{"compound": "Ti3CdC", "space_group": "Pm-3m, cubic", "method": "DFT (PBE)", "density of states N(E) averaged over approximately EF ± 0.2 eV [states/eV per atom]": 0.723, "VRH shear modulus G [GPa]": 99.66, "aggregate Young's modulus Y (VRH) [GPa]": 243.5, "elastic stiffness constant C11 [GPa]": 305.4, "elastic stiffness constant C12 [GPa]": 65.96, "elastic stiffness constant C44 [GPa]": 88.16}
{"compound": "AgAu3", "space_group": "P-3m1, trigonal", "method": "PBE+D3(BJ)", "density of states N(E) averaged over approximately EF ± 0.2 eV [states/eV per atom]": 0.281, "mean Fermi speed [10⁵ m/s]": 12.70}
{"compound": "Cu", "system": "+0.75% biaxial strain in the (001) plane", "method": "RPBE", "density of states N(E) averaged over approximately EF ± 0.2 eV [states/eV per atom]": 0.300, "mean Fermi speed [10⁵ m/s]": 11.17, "orientationally averaged unscreened plasma frequency [eV]": 8.957, "Drude plasma frequency for light polarized in the basal plane [eV]": 8.964, "c-axis Drude plasma frequency [eV]": 8.941, "mean ρ0 × λ over crystal directions [10⁻¹⁶ Ω m²]": 6.940, "experiment": "unstrained Cu (Fm-3m): plasma energy = 8.8 eV (Drude fit to optical data), plasma energy = 9 eV (approximate, Drude plasma energy)"}
{"compound": "rutile RhO2", "system": "-4.5% biaxial strain in the (110) plane, other dimensions held", "method": "PBEsol+SOC", "density of states N(E) averaged over approximately EF ± 0.2 eV [states/eV per atom]": 0.512}
{"compound": "LiAg7", "space_group": "Fm-3m", "method": "PBE+SOC", "density of states N(E) averaged over approximately EF ± 0.2 eV [states/eV per atom]": 0.291}
{"compound": "NaAlGe", "space_group": "P4/nmm, tetragonal", "method": "LDA+SOC", "density of states N(E) averaged over approximately EF ± 0.2 eV [states/eV per atom]": 0.146}
{"compound": "body-centered cubic V", "system": "-1% biaxial strain in the (001) plane", "method": "DFT (PBE)", "density of states N(E) averaged over approximately EF ± 0.2 eV [states/eV per atom]": 1.780, "mean Fermi speed [10⁵ m/s]": 3.916, "orientationally averaged unscreened plasma frequency [eV]": 8.117, "Drude plasma frequency for light polarized in the basal plane [eV]": 8.159, "c-axis Drude plasma frequency [eV]": 8.033, "mean ρ0 × λ over crystal directions [10⁻¹⁶ Ω m²]": 3.467, "experiment": "unstrained V (Im-3m): plasma energy = 5.16 eV (Drude fit by eye to infrared optical constants), plasma energy = 4.92 eV (from infrared Drude fit, optical)"}
{"compound": "C15 YAl2", "method": "DFT (PBEsol)", "density of states N(E) averaged over approximately EF ± 0.2 eV [states/eV per atom]": 0.598, "orientationally averaged unscreened plasma frequency [eV]": 3.509, "mean ρ0 × λ over crystal directions [10⁻¹⁶ Ω m²]": 17.35}